crystal & space group & case & experiment & method & remark & result \\
\hline
orthorhombic Cu$_{2}$CdSnTe$_{4}$ & Aem2, #39 & - & - & PET-OMAD-S (machine-learned potential) & - & formation energy -0.11 eV/atom \\
orthorhombic Cr$_{2}$TaMoC$_{4}$ & Pmm2, #25 & +0.75% uniaxial deformation along [010] & - & r2SCAN & - & longest distance from Ta to its first shell of neighbours 2.245 Å; mean transverse strain -0.164 % \\
hexagonal Y$_{2}$AsSb & P-6m2, #187 & - & - & PBEsol & - & density of states within about 0.4 eV of the Fermi level 0.221 states/eV per atom; energy relative to the P63/mmc order 36.12 meV/atom \\
tetragonal Pb$_{4}$MgSeTe$_{4}$ & I4/mmm, #139 & - & - & PBEsol & doubtful & hole mass (harmonic mean over directions) 0.136 m_e \\
hexagonal NiCo$_{6}$Ge & P-6m2, #187 & biaxially strained by +0.75% in the (0001) plane & - & vdW-DF2 & - & magnetic moment 1.17 μB/atom \\
Mn8Sn & I4/mmm & - & - & HSE06 & - & density of states within about 0.2 eV of the Fermi level 0.453 states/eV per atom \\
L21 TiCu$_{2}$Al & - & - & a = 6.024 Å (diffraction) & PBEsol & - & density 6.359 g/cm³; mean distance to the nearest neighbour 2.578 Å; lattice constant a 5.953 Å; mean distance from the Cu site to its 8 nearest neighbours 2.578 Å \\
CdPb4Se5 & I4/mmm & +1% biaxial strain in the (110) plane & - & r2SCAN & - & electron effective mass 0.22 m_e \\
cubic InI & Fm-3m, #225 & - & InI (Cmcm): density = 5310 kg/m³ & HSE06 & - & density 4.616 g/cm³; mean distance to the nearest neighbour 3.516 Å; lattice constant a 7.032 Å; mean distance from the I site to its 6 nearest neighbours 3.516 Å \\
tetragonal Pb$_{5}$S$_{2}$SeTe$_{2}$ & I4mm, #107 & - & - & r2SCAN & - & hole mass (harmonic mean over directions) 0.245 m_e; median energy of the optical transitions 2.804 eV \\
trigonal InB$_{3}$P$_{4}$ & P3m1, #156 & - & - & r2SCAN+rVV10 & - & density of states within about 0.2 eV of the Fermi level 0.160 states/eV per atom \\
tetragonal Ca$_{3}$Ga$_{2}$O$_{6}$ & I4/mmm, #139 & -2% uniaxial deformation along [100] & - & SCAN & - & volume 12.2 Å³/atom \\